Calculations on rhombohedral calcium rhodium arsenide Ca2Rh3As (R-3m) (+0.5% equibiaxial strain in (0001)) with DFT-r2SCAN yield a cell volume per atom of 17.6 Å³ per atom. Calculations on D0c Pt3Al with PET-OMAD-S (machine-learned potential) yield a formation enthalpy of -0.71 eV atom⁻¹. Measurements on Pt3Al (P4/mbm) find a formation enthalpy of -280 kJ/mol, or -0.7255 eV/atom (quoted from the de Boer 1988 and Pretorius 1991 compilations). With DFT-r2SCAN, we obtain for tetragonal cesium barium platinum oxide Cs2BaPtO4 (I-4m2) a cell volume per atom of 20.4 Å³ per atom. Calculations on tetragonal Sc-Au-Al compound Sc2AuAl (P4/mmm) with AM05 yield a N(E) within ~0.2 eV of E_F of 0.670 states/eV per atom and an average Fermi velocity of 3.357 10⁵ m/s. With DFT-PBEsol, we obtain for rhombohedral Al4P3Bi (R3m) a calculated electronic band gap of 0.00 eV. With DFT-r2SCAN, we obtain for cubic Sc-Zn compound ScZn3 (Pm-3m) a cell volume per atom of 16.4 Å³ per atom. With DFT-PBEsol, we obtain for YPt3P (P4mm) (-1% biaxial strain in the (001) plane) (remark: without LO-TO splitting) an ω_max(Γ) of 457 1/cm. Calculations on tetragonal LuAs2O4Cl (P4/mmm) with DFT-PBEsol yield a calculated electronic band gap of 0.44 eV. With DFT-r2SCAN, we obtain for tetragonal NaLiPbGeS4 (I-4) (remark: doubtful: the cell and its end members may not have kept one structure) an alloy formation enthalpy from the I-42m parent compounds Li2PbGeS4 and Na2PbGeS4 of -0.666 meV/atom. With DFT-PBEsol, we obtain for tetragonal MgBeGe2P4 (I-4) (-3.6% equibiaxial strain in (001)) (remark: doubtful) an average electronic part of the relative permittivity of 10.90 and a n_∞ (orientational average) of 3.302. With PET-OMat-S (machine-learned potential), we obtain for tetragonal magnesium bismuth oxide MgBi2O6 (P4_2/mnm) (-0.5% equibiaxial strain in (001)) a lowest optical-branch frequency at the BZ center (negative for an imaginary mode) of -107.6 1/cm. With DFT-HSE06, we obtain for tetragonal Hg2Zn2SeTe3 (P-4m2) (remark: without LO-TO splitting) an ω_max(Γ) of 188 1/cm. Calculations on Co3PtN (Pm-3m) with DFT-r2SCAN yield a calculated electronic band gap of 0.00 eV. With DFT-r2SCAN, we obtain for YScGe2O7 (C2) (-0.8% biaxial strain in the (001) plane) a lowest optical-branch frequency at the BZ center (negative for an imaginary mode) of 85.94 1/cm. Calculations on PdIr7Si4 (I-42m) with DFT-HSE06 yield a formation enthalpy of -0.65 eV atom⁻¹. Calculations on cubic Hf-Mn-Ru-Rh compound HfMnRuRh (F-43m) with DFT-PBEsol yield a N(E) within ~0.2 eV of E_F of 0.692 states/eV per atom, an average Fermi velocity of 2.392 10⁵ m/s, a DOS spin polarization near E_F of 70.03 % and a highest spin moment of any atom of 3.583 μ_B.